First-principles data

Task: estimate the DFT (PBE) result for ordered InP$_{0.5}$As$_{0.5}$ in P$\bar{4}$m2, No. 115 (+1.6% biaxial strain in the (110) plane, other dimensions held).
Answer: calculated E$_{g}$ 0.00 eV

Q: What does HSEsol give for antiperovskite Yb3SnO in Pm-3m (remark: 4f levels left out)?
A: The calculated E$_{g}$ is 0.00 eV.

Q: What does DFT (PBE) give for ordered Rb$_{0.5}$Li$_{0.5}$TaO$_{3}$ in Pmm2, No. 25 (on the lattice of KLiTa2O6)?
A: The calculated E$_{g}$ is 2.30 eV.

Task: estimate the HSEsol result for a sheet of SnMgO2 (-1.5% uniaxial strain along a shortest lattice vector).
Answer: calculated E$_{g}$ 3.26 eV

Task: estimate the DFT (PBE) result for GeTiO$_{2}$Te in I4mm, No. 107 (remark: doubtful: the gap is so narrow that the bands may be crossed or inverted).
Answer: calculated E$_{g}$ 0.06 eV

Task: estimate the DFT (PBEsol) result for MgScS$_{2}$I in I$\bar{4}$m2, No. 119 (+1.5% biaxial strain in the (001) plane, other dimensions held).
Answer: calculated E$_{g}$ 2.00 eV

Task: estimate the WC result for MnFe in Pm-3m (-3% uniaxial strain along [111]).
Answer: calculated E$_{g}$ 0.00 eV

Task: estimate the PW91 result for tetragonal SrRuO$_{3}$ in I4/mcm, No. 140 (+1.5% uniaxial strain along [100]).
Answer: calculated E$_{g}$ 0.00 eV
Experiment gives unstrained SrRuO3 (phase not stated) a band gap of 0 eV (metallic, no gap).

Task: estimate the hybrid DFT (HSE06) result for YScIn$_{2}$Al$_{2}$N$_{6}$ in P3m1, No. 156 (+1% uniaxial strain along [0001]).
Answer: calculated E$_{g}$ 2.52 eV

Q: What does GW (G₀W₀@PBEsol) give for TiPtSi in F$\bar{4}$3m, No. 216 (-0.5% uniaxial strain along [001])?
A: The calculated E$_{g}$ is 1.25 eV.

Task: estimate the DFT (PBEsol) result for Ti$_{2}$WNiSi$_{4}$ in Pm, No. 6 (+2.4% biaxial strain in the (001) plane, other dimensions held).
Answer: calculated E$_{g}$ 0.00 eV

Task: estimate the PBE0@PBE result for ordered Cd$_{0.5}$Mg$_{0.5}$WO$_{4}$ in P2, No. 3.
Answer: calculated E$_{g}$ 5.53 eV

Task: estimate the DFT-LDA result for cubic antiperovskite Ba$_{3}$NAs (+1% uniaxial strain along [111], other dimensions held).
Answer: calculated E$_{g}$ 0.00 eV

Q: What does WC give for pre-perovskite PbTiO$_{3}$ in I4/m, No. 87 (+3% biaxial strain in the (001) plane)?
A: The calculated E$_{g}$ is 2.44 eV.

Task: estimate the HSE06@PBE result for 1T-HfS$_{2}$ in P$\bar{3}$m1, No. 164 (-3% biaxial strain in the (0001) plane).
Answer: calculated E$_{g}$ 1.41 eV
As measured, unstrained HfS2 (1T octahedral layered, P-3m1) has a band gap of 1.96 eV.

Q: What does DFT (PBE) give for ordered SnZr$_{0.5}$Ti$_{0.5}$O$_{3}$ in Pmm2, No. 25 (+1% uniaxial strain along [001])?
A: The calculated E$_{g}$ is 1.64 eV.